Simulation summary

| formula | symmetry | system | functional | result | measured |
|---|---|---|---|---|---|
| HfZr3O8 | P-4m2 | +3% biaxial strain in the (001) plane | PBEsol | lattice constant a 3.685 Å; lattice constant c 10.22 Å; density 6.940 g/cm³; mean distance to the nearest neighbour 2.099 Å; shortest distance from O to its first shell of neighbours 2.092 Å; longest distance from O to its first shell of neighbours 2.102 Å | - |
| Si3C2Ge | I-4m2 | - | PBE | lattice constant a 3.282 Å; lattice constant c 14.91 Å; density 3.741 g/cm³; mean distance to the nearest neighbour 2.002 Å | - |
| orthorhombic Pb₃CdTe₄ | #74 | -2.4% biaxial strain in the (100) plane | r2SCAN | lattice constant a 6.510 Å; lattice constant b 6.336 Å; lattice constant c 24.76 Å; density 8.094 g/cm³; mean distance to the nearest neighbour 3.032 Å; shortest distance from Pb to its first shell of neighbours 3.085 Å | - |
| SrCaRu2O6 | Amm2 | -1% uniaxial strain along [010] | PBEsol | lattice constant a 7.319 Å; lattice constant b 3.149 Å; lattice constant c 9.846 Å; density 6.232 g/cm³; mean distance to the nearest neighbour 2.064 Å; shortest distance from O to its first shell of neighbours 1.934 Å | - |
| hexagonal Mn₂SSe | #187 | - | PBEsol | lattice constant a 3.527 Å; lattice constant c 5.950 Å; density 5.722 g/cm³; mean distance to the nearest neighbour 2.495 Å; shortest distance from Mn to its first shell of neighbours 2.466 Å; longest distance from Mn to its first shell of neighbours 2.783 Å | - |
| cubic Pb₄Se₃S | #221 | - | PBE | lattice constant a 6.173 Å; density 7.750 g/cm³; mean distance to the nearest neighbour 3.086 Å | - |
| orthorhombic tridymite (silicon(IV) oxide) | #20 | +2% uniaxial strain along [010] | PBE | lattice constant a 5.040 Å; lattice constant b 9.102 Å; lattice constant c 8.319 Å; density 2.091 g/cm³; mean distance to the nearest neighbour 1.621 Å; shortest distance from Si to its first shell of neighbours 1.616 Å | SiO2 (C2221): a = 5.034, b = 8.755, c = 8.212 Å (diffraction, on the paper's own axes); unstrained SiO2 (α-tridymite, C2221): density = 2.26 g/cm³ (natural mineral) |
| monoclinic AuAl₂Bi₂ | #15 | +1% uniaxial strain along [001] | PBEsol | lattice constant a 11.67 Å; lattice constant b 6.224 Å; lattice constant c 6.493 Å; density 9.456 g/cm³; mean distance to the nearest neighbour 2.694 Å; shortest distance from Al to its first shell of neighbours 2.558 Å | - |
| tetragonal In₄GaPAs₄ | #107 | - | PBE | lattice constant a 3.992 Å; lattice constant c 28.29 Å; density 6.334 g/cm³; mean distance to the nearest neighbour 2.742 Å; shortest distance from As to its first shell of neighbours 2.699 Å; longest distance from As to its first shell of neighbours 3.016 Å | - |
| In2GaAl2P5 | Cm | - | PBE | lattice constant a 13.31 Å; lattice constant b 4.011 Å; lattice constant c 9.852 Å; density 3.683 g/cm³; mean distance to the nearest neighbour 2.421 Å; β of the conventional cell 119.4 ° | - |
| KI | Pm-3m | - | PBEsol | lattice constant a 4.232 Å; density 3.638 g/cm³; mean distance to the nearest neighbour 3.665 Å; shortest distance from I to its first shell of neighbours 3.665 Å; longest distance from I to its first shell of neighbours 3.665 Å | KI (Fm-3m): density = 3.13 g/cm³ (theoretical density) |
| AlBN2 | Imm2 | +0.8% uniaxial strain along [010] | r2SCAN+D3(BJ) | lattice constant a 2.667 Å; lattice constant b 25.34 Å; lattice constant c 4.539 Å; density 2.849 g/cm³; mean distance to the nearest neighbour 1.622 Å; shortest distance from N to its first shell of neighbours 1.471 Å | - |
| Si2CGe | P-4m2 | -2% biaxial strain in the (001) plane | PBE | lattice constant a 3.388 Å; lattice constant c 5.233 Å; density 3.893 g/cm³; mean distance to the nearest neighbour 2.062 Å; shortest distance from Si to its first shell of neighbours 1.969 Å; longest distance from Si to its first shell of neighbours 1.969 Å | - |
| rhombohedral GaAl₇P₈ | #160 | - | PBEsol | lattice constant a 3.866 Å; lattice constant c 75.74 Å; density 2.573 g/cm³; mean distance to the nearest neighbour 2.366 Å; shortest distance from Al to its first shell of neighbours 2.365 Å; longest distance from Al to its first shell of neighbours 2.370 Å | - |
| orthorhombic Ba₂ZrTiO₆ | #25 | - | PBEsol | lattice constant a 4.102 Å; lattice constant b 8.110 Å; lattice constant c 4.162 Å; density 6.114 g/cm³; mean distance to the nearest neighbour 2.139 Å; shortest distance from Ti to its first shell of neighbours 1.823 Å | - |
| orthorhombic W₃GeSi₅ | #44 | - | PBE | lattice constant a 3.251 Å; lattice constant b 9.762 Å; lattice constant c 7.937 Å; density 10.08 g/cm³; mean distance to the nearest neighbour 2.607 Å; shortest distance from Ge to its first shell of neighbours 2.652 Å | - |
| trigonal In₃As₂Sb | #156 | - | PBEsol | lattice constant a 4.408 Å; lattice constant c 10.81 Å; density 5.620 g/cm³; mean distance to the nearest neighbour 2.665 Å | - |
| orthorhombic tritantalum pentanitride | - | -3% biaxial strain in the (001) plane | PBEsol | lattice constant a 3.767 Å; lattice constant b 9.916 Å; lattice constant c 10.51 Å; density 10.37 g/cm³; mean distance to the nearest neighbour 1.960 Å; shortest distance from N to its first shell of neighbours 1.921 Å | Ta3N5 (Cmcm): a = 3.893, b = 10.264, c = 10.264 Å (diffraction, on the paper's own axes); unstrained Ta3N5 (Cmcm): density = 9.85 g/cm³ |
| tetragonal Na₅AuO₂S | #123 | -1.6% biaxial strain in the (001) plane | PBE | lattice constant a 4.518 Å; lattice constant c 8.624 Å; density 3.546 g/cm³; mean distance to the nearest neighbour 2.276 Å; shortest distance from S to its first shell of neighbours 3.016 Å; longest distance from S to its first shell of neighbours 3.195 Å | - |
| delafossite copper indium oxide | #166 | +1.5% biaxial strain in the (11-20) plane | PBEsol | lattice constant a 3.334 Å; lattice constant c 17.52 Å; density 6.310 g/cm³; mean distance to the nearest neighbour 1.925 Å; shortest distance from In to its first shell of neighbours 2.187 Å; longest distance from In to its first shell of neighbours 2.213 Å | unstrained CuInO2 (3-layer polytype, R-3m): a = 3.29, c = 17.39 Å (powder) |
| tetragonal Rb₃Fe₂F₇ | #139 | - | PBE+U | lattice constant a 4.304 Å; lattice constant c 22.01 Å | - |
| Bi3Se4 | - | sheet | PBE | lattice constant a 4.348 Å; mean distance to the nearest neighbour 2.929 Å; height between the outermost atoms 10.10 Å | - |
| tetragonal NdV₈Pd₄ | #139 | - | PBE | lattice constant a 8.844 Å; lattice constant c 5.269 Å | - |
| orthorhombic NbMoRuCo | #47 | +0.5% biaxial strain in the (100) plane | PBEsol | lattice constant a 3.673 Å; lattice constant b 3.876 Å; lattice constant c 3.938 Å; density 10.33 g/cm³; mean distance to the nearest neighbour 2.670 Å; shortest distance from Co to its first shell of neighbours 2.670 Å | - |